formula & space group & system & observed & theory & remark & result \\
\hline
ordered In0.8Al0.2P0.2Sb0.8 & R3m & - & - & r2SCAN & - & average DOS within approximately ±0.2 eV of the Fermi level 0.037 states/eV per atom; VRH shear modulus G 23.78 GPa; isotropic Young's modulus in the Voigt–Reuss–Hill (VRH) scheme 61.32 GPa; elastic stiffness constant C11 81.15 GPa; elastic stiffness constant C12 33.00 GPa; elastic stiffness constant C13 27.90 GPa \\
Sr2ScNbO6 & R-3 & - & - & PBEsol & - & static k value 63 \\
NiAs-type PtSn & P63/mmc & - & band gap = 0 eV (B8_1, a metal, no gap) & HSEsol+SOC & - & calculated band-gap energy 0.0 eV \\
Fe-Rh-In compound FeRh2In & P4/mmm & -3% uniaxial strain parallel to [100] & - & MACE-MPA-0 (machine-learned potential) & without LO-TO splitting & top zone-centre optical mode 206 1/cm \\
yttrium gallium silicide (Y2GaSi2) & P4/mbm & - & - & r2SCAN & - & formation energy from the elements -0.7 eV atom⁻¹ \\
tantalum niobium tungsten carbide (TaNbW2C3) & R3m & - & - & PBEsol & without LO-TO splitting & top zone-centre optical mode 703 1/cm \\
ordered W0.625Mo0.375 & Pm & - & - & PBEsol & - & average DOS within approximately ±0.2 eV of the Fermi level 0.468 states/eV per atom; VRH shear modulus G 128.6 GPa; isotropic Young's modulus in the Voigt–Reuss–Hill (VRH) scheme 337.7 GPa; Voigt-Reuss-Hill Poisson ratio ν_VRH 0.313; longitudinal wave velocity of the polycrystalline aggregate 5.461 km/s; isotropic aggregate VS 2.849 km/s \\
ordered HgS0.8Se0.2 & I-4 & - & - & PBEsol & - & lowest optical phonon frequency at Γ (imaginary shown as negative) 25.89 1/cm; directionally averaged lattice thermal conductivity κL at room temperature 1.096 W m⁻¹ K⁻¹; lattice thermal conductivity perpendicular to the c axis at room temperature 1.134 W m⁻¹ K⁻¹; lattice contribution to the c-axis thermal conductivity at room temperature 1.020 W m⁻¹ K⁻¹; mean κ_lat of the monoisotopic crystal at room temperature 1.098 W m⁻¹ K⁻¹ \\
Fe-Pd-Cu compound FePd2Cu & P4/mmm & -0.75% uniaxial strain parallel to [001] & - & PBEsol & - & volume 13 Å³/atom \\
NaAlP2Se6 & C2 & - & - & PET-MAD-S 1.6+D3(BJ) (machine-learned potential) & - & compression modulus 27 GPa \\
cesium rubidium gold iodide (CsRbAuI) & F-43m & - & - & r2SCAN & without LO-TO splitting & top zone-centre optical mode 71 1/cm \\
Ag4Ge2TeS5 & Cm & - & - & MACE-MPA-0 (machine-learned potential) & - & maximum phonon frequency at Γ (simulation cell) 362.9 1/cm; alloy formation enthalpy from the Cmc21 parent compounds Ag2GeS3 and Ag2GeTe3 5.704 meV per atom \\
Nb-V-Cr compound Nb3V2Cr & Cmmm & +3.6% (001) biaxial strain & - & r2SCAN & - & a 4.437 Å; lattice constant b 14.19 Å; lattice parameter c 3.030 Å; density 7.532 g/cm³; average nearest-neighbour interatomic distance 2.688 Å; d_min(Nb–first shell) 2.687 Å \\
ordered Ge0.8Sn0.2S0.2Se0.8 & R3m & +0.75% uniaxial strain parallel to [1-100] & - & HSE06 & - & volume 24 Å³/atom \\
La-Y-Cu compound LaYCu2 & Amm2 & - & - & WC & - & calculated band-gap energy 0.0 eV \\
Mo-Pd compound MoPd2 & Cmcm & - & - & SCAN & - & average DOS within approximately ±0.2 eV of the Fermi level 0.516 states/eV per atom \\
sodium scandium sulfide (NaScS2) & R3m & - & - & M11-L & - & hole conductivity effective mass (directional harmonic mean) 0.607 mₑ \\
β-Si3N4 & - & - & volume = 10.40 Å³/atom (295 K, diffraction) & PET-MAD-S 1.6 (machine-learned potential) & - & volume 10 Å³/atom \\
Hg8S3SeTe4 & P3m1 & - & - & Stillinger-Weber (force field) & - & compression modulus 50 GPa \\
Bi3SbSe2Te4 & Pm & - & - & r2SCAN+D3(BJ) & - & formation energy from the elements -0.3 eV atom⁻¹ \\
Na2MgSiTe4 & I-42m & constrained to the Na2MgSiSe4 lattice & - & HSE06 & - & calculated minimum vertical band gap 1.132 eV \\
indium niobium vanadium oxide (In2NbVO8) & P2 & - & - & PET-OMAD-S (machine-learned potential) & - & volume 12 Å³/atom \\
Li2MgCdSb2 & P-4m2 & - & - & r2SCAN+D3(BJ) & - & volume 24 Å³/atom \\
Sc-Ti-W compound ScTiW & Imma & - & - & PBEsol & - & lowest optical phonon frequency at Γ (imaginary shown as negative) 43.78 1/cm \\